First-principles data

| Crystal | Space group | System | Method | Remark | Result | expt. |
|---|---|---|---|---|---|---|
| tetragonal FePd2Zn | I4/mmm, No. 139 | magnetic configuration: parallel | HSE06 hybrid DFT | - | magnetic moment 0.90 μB/atom | - |
| monoclinic BaPd2O4 | P21/m, No. 11 | - | MACE-MPA-0 (machine-learned potential) | without LO-TO splitting | highest zone-center phonon 678 cm-1 | - |
| rhombohedral CrSnS2 | R-3m, No. 166 | ↑↑↓ spin order | DFT (PBEsol) | - | magnetic moment 0.24 μB/atom | - |
| monoclinic Cd4GeSiO8 | P2/m, No. 10 | +2.4% (010) biaxial strain | PET-MAD-S 1.6 (machine-learned potential) | - | volume 11.5 Å³/atom | - |
| SrPdAs | P-6m2 | - | AM05 | - | formation energy -0.98 eV/atom | - |
| hexagonal MnCo3 | P63/mmc, No. 194 | - | HSE06 hybrid DFT | - | theoretical band gap 0.00 eV | - |
| rhombohedral potassium hexafluorobismuthate(V) | R-3, No. 148 | - | DFT (PBEsol) | - | lowest optical phonon at the zone centre (negative if imaginary) 63.66 cm⁻¹ | - |
| LaPtAuPb2 | P4/nmm | - | PET-MAD-S 1.6 (machine-learned potential) | - | lowest optical phonon at the zone centre (negative if imaginary) -34.30 cm⁻¹ | - |
| Al3B3N5Sb | Cm | at 2.5 GPa | rev-vdW-DF2 | - | volume 12.8 Å³/atom | - |
| Co3Pd | P-6m2 | - | PET-OMat-S (machine-learned potential) | - | formation energy 0.06 eV/atom | - |
| cubic NaCaCoH6 | F-43m, No. 216 | in the unit cell of NaSrCoH6 | B3PW91 | - | theoretical band gap 4.52 eV | - |
| orthorhombic Ca2In | Pnma, No. 62 | - | r2SCAN meta-GGA | - | lattice constant a 7.253 Å; lattice constant b 5.370 Å; lattice constant c 9.937 Å; density 3.347 g/cm³; mean distance to the nearest neighbour 3.279 Å; shortest distance from Ca to its first shell of neighbours 3.222 Å | a = 7.275, b = 5.371, c = 9.99 Å (diffraction, on the paper's own axes) |
| TaMoCo5Ru | P4/mmm | - | MACE-MPA-0 (machine-learned potential) | - | lowest optical phonon at the zone centre (negative if imaginary) 115.8 cm⁻¹ | - |
| trigonal InAl5P2As4 | P3m1, No. 156 | under 1 GPa pressure | r2SCAN meta-GGA | - | electron effective mass 0.34 m_e | - |
| rhombohedral HgGaSbSe | R3m, No. 160 | in the unit cell of HgGaSbTe | r²SCAN50 | - | theoretical smallest direct gap 1.969 eV | - |
| cubic Lu2Pb2O7 | Fd-3m, No. 227 | - | rSCAN | doubtful: it includes the strain energy of another functional's geometry | formation energy -2.32 eV/atom | - |
| PbAu2SiSe4 | I222 | - | BLYP | - | electron effective mass 0.54 m_e | - |
| tetragonal Cr4Ru | I4/m, No. 87 | - | MACE-MPA-0 (machine-learned potential) | without LO-TO splitting | highest zone-center phonon 249 cm-1 | - |
| tetragonal CsAgBr2F | I4/mmm, No. 139 | - | DFT (PBEsol) | - | volume 27.7 Å³/atom | - |
| orthorhombic TiMoPtSi3 | Amm2, No. 38 | under uniaxial strain of -1.2% in the [001] direction | mBEEF | - | density of states within about 0.2 eV of the Fermi level 0.475 states/eV per atom | - |
| S | P3121 | - | r2SCAN meta-GGA | - | lowest optical phonon at the zone centre (negative if imaginary) 93.99 cm⁻¹ | - |
| orthorhombic MnFe8Pt2Pd | Amm2, No. 38 | - | HSE06 hybrid DFT | not the ground state; doubtful: the cells may differ in a second way, such as a distortion that only some of them made, so their differences needn't come from the stated change | density of states within about 0.4 eV of the Fermi level 0.344 states/eV per atom | - |
| hexagonal Nb2Cr3N5 | P-6m2, No. 187 | - | RPA@r²SCAN | - | formation energy -0.65 eV/atom | - |
| hexagonal FeCoAl | P63/mmc, No. 194 | - | MACE-MPA-0 (machine-learned potential) | - | lowest optical phonon at the zone centre (negative if imaginary) -175.6 cm⁻¹ | - |